First-principles data

Al₃NO₃ (#166), +2% [0001] uniaxial strain; PBEsol; average volume per atom: 9.3 Å3/atom
beta-zinc metaphosphate, biaxial ε_∥ = +2%, (001) plane; PBEsol; average volume per atom: 13.8 Å3/atom [expt.: unstrained ZnP2O6 (Cc): volume = 13.17 Å³/atom (293 K, diffraction)]